Simulation summary

| compound | space group | theory | result | observed |
|---|---|---|---|---|
| rocksalt YBi | Fm-3m | optB86b-vdW | calculated band gap 0.00 eV | band gap = 0 eV (metallic, no gap) |
| cubic Ti-Ag-Al compound TiAgAl2 | Fm-3m | EAM (force field) | volume 18.1 Å³ per atom | - |